Simulation summary

At the GGA-PBE level, ordered Ga₀.₅Al₀.₅P in #156 (remark: without LO-TO splitting) shows an ω_max(Γ) of 425 cm⁻¹. According to rev-vdW-DF2, BrGeI in #156 has an elastic stiffness coefficient c33 of 22.50 GPa and an elastic stiffness coefficient c44 of 7.37 GPa. At the r²SCAN level, Co₆HfSi₆Zr₂ in #12 (+0.8% isotropic strain within the (001) plane) shows a maximum distance from Zr to its first-shell neighbors of 3.059 Å and a perpendicular strain ε⊥ along the (001) normal of -0.496 %. Experimentally, HfO2 (phase not stated) has a Poisson's ratio of 0.25 (bulk value). According to SevenNet-l3i5+D3(BJ) (machine-learned potential), HfO₂ in #137 has an elastic stiffness coefficient c44 of 24.16 GPa and a VRH Poisson's ratio of 0.337. At the PBE+D3(BJ) level, ordered Ta₀.₅Nb₀.₅S₀.₅Se₁.₅ in #156 (+1.5% isotropic strain within the (0001) plane) shows a mean atomic volume of 20.7 A^3/atom. At the r²SCAN level, Ba₃O₉Sn₂Zr in #65 shows a density of 6.806 g/cm3, an average nearest-neighbor distance of 2.239 Å, a lattice parameter a of 5.872 Å, a lattice parameter b of 17.62 Å, a c of 4.173 Å and an average distance from the Sn site to its 5 nearest neighbors of 2.071 Å. According to rev-vdW-DF2, I₆Pb₂Sn in #156 (+4.5% isotropic strain within the (0001) plane) has an orientationally averaged effective hole mass (harmonic average) of 1.458 m₀. At the rev-vdW-DF2 level, ordered W₀.₅Mo₀.₅SeTe in #156 (+1.5% axial strain in the [112̄0] direction) (remark: doubtful) shows a me* of 0.57 m₀. In the lab, O2Ti (I41/amd) shows a formation enthalpy of -939.7 kJ/mol (anatase, 298 K). According to r²SCAN, anatase (O₂Ti) has a ΔEf of -3.33 eV atom⁻¹. According to MACE-MPA-0 (machine-learned potential), Co₄NbTi in #166 has a ΔEf of -0.23 eV atom⁻¹. At the GGA-PBEsol level, chalcopyrite As₂SiZn shows a lowest zone-center optical phonon frequency (negative if imaginary) of 70.89 cm⁻¹. At the r²SCAN level, Ge₂Ni₃PdSi₂ in #6 (+1.6% isotropic strain within the (100) plane) shows a mean density of states in a window of roughly ±0.2 eV centred on EF of 0.281 states/eV per atom. Measurements on PbSe (Fm-3m) find a volume of 28.45 Å³/atom (120 K, diffraction). According to PET-OMAD-S (machine-learned potential), clausthalite (PbSe) has a mean atomic volume of 28.4 A^3/atom. At the r2SCAN+D3(BJ) level, O₄Sb₂Sn in #166 (at a pressure of 2 GPa) shows a calculated band gap of 0.00 eV. According to MACE-MPA-0 (machine-learned potential), AsLaO₃ in #11 (remark: without LO-TO splitting) has an ω_max(Γ) of 698 cm⁻¹. According to PET-OMat-S (machine-learned potential), ordered CdSe₀.₂₅Te₀.₇₅ in #9 has a total energy with respect to the Cm configuration with 42% unlike-atom pairs of -0.893 meV per atom. According to GGA-PBEsol, CMoSnTa in #25 (with the lattice vectors of GeMoCSn) has an average nearest-neighbor distance of 2.153 Å and an average distance from the Ta site to its 4 nearest neighbors of 2.658 Å. According to GGA-PBEsol, ordered Mg₀.₂₅Cd₀.₂₅Zn₀.₅O in #38 (+1.6% axial strain in the [010] direction) has a maximum distance from Cd to its first-shell neighbors of 2.225 Å and an average strain perpendicular to the loading direction of -0.468 %. Measurements on AsGa (F-43m) find a shear modulus of 48.7 GPa and a Young's modulus of 116 GPa. At the PBE+D3 level, WZ AsGa shows a Voigt–Reuss–Hill shear modulus of 40.06 GPa, an E_Hill of 100.1 GPa and an energy relative to zinc blende of 11.26 meV per atom. According to r²SCAN, hexagonal Pd₂Si (at a pressure of 5 GPa) has a mean density of states in a window of roughly ±0.2 eV centred on EF of 0.213 states/eV per atom. Measurements on unstrained Ga2O3 (C2/m) find a volume of 10.44 Å³/atom (273 K, diffraction). At the GGA-PBEsol level, alpha-Ga2O3 in R-3c (+1.5% biaxial strain in the (0001) plane) shows a mean atomic volume of 9.9 A^3/atom. At the GW (G₀W₀@PBE) level, Sn2ZrTiO6 in P4mm shows a calculated smallest direct gap of 3.249 eV. At the SevenNet-l3i5 (machine-learned potential) level, BaSnO2S in P4/mmm (at 6 GPa) shows a mean atomic volume of 17.4 A^3/atom. At the GGA-PBEsol level, ordered Ta₀.₅Nb₀.₅SbO₅ in #6 shows a me* of 0.53 m₀.